Calculated properties

VRuSi (F-43m) was studied in PBEsol, where its volume equals 15.1 Å³/atom. TiTaMo2 (P4/mmm) was studied in PBE, where its volume equals 16.4 Å³/atom. CaY2CrO6 (R-3) (at 12 GPa) was studied in PBEsol, where its volume equals 11.4 Å³/atom. Sn2GeSi2 (R3m) (+1% biaxial strain in the (0001) plane) was studied in GFN1-xTB (tight binding), where its volume equals 27.0 Å³/atom. Within PBE, Mg2Hg2SeTe3 (Pmm2) is found to have a volume of 33.8 Å³/atom. CaHfH6 (R-3m) was studied in PET-OMat-S (machine-learned potential), where its volume equals 7.7 Å³/atom. Zr2Mo5CrN8 (P2/m) (+1.2% biaxial strain in the (001) plane) was studied in PBEsol, where its volume equals 10.3 Å³/atom. Within r2SCAN, SiGe5N8 (Pm) (-0.75% uniaxial strain along [001]) is found to have a volume of 12.0 Å³/atom. SrPbTi2O6 (P4/mmm) was studied in r2SCAN+rVV10, where its volume equals 12.0 Å³/atom. HfSnSSe3 (P3m1) (+1.5% biaxial strain in the (0001) plane) was studied in PBE+D3(BJ), where its volume equals 24.9 Å³/atom. dhcp Al (P6_3/mmc) was studied in PBE, where its volume equals 16.5 Å³/atom. Experimentally, Al (Fm-3m) has a volume of 16.41 Å³/atom (diffraction). Zn5S2Se2Te (R3m) was studied in RPBE, where its volume equals 25.1 Å³/atom. Within PBE, 3C-SiC (F-43m) is found to have a volume of 10.5 Å³/atom. When it is measured, the volume is 10.35 Å³/atom (diffraction). Within AM05, CuO (P6_3mc) (at 2.5 GPa) is found to have a volume of 10.9 Å³/atom. Measurements on CuO (C2/c) at ambient pressure find a volume of 9.85 Å³/atom (diffraction). Within rVV10, SnGe4SeTe4 (R3m) (+1.2% biaxial strain in the (0001) plane) is found to have a volume of 29.6 Å³/atom. K2NaScF6 (P4/mmm) (P4/mmm order with 33% unlike pairs) was studied in PBE, where its volume equals 16.4 Å³/atom. Experiment gives K2NaScF6 (Fm-3m) a volume of 15.20 Å³/atom (diffraction).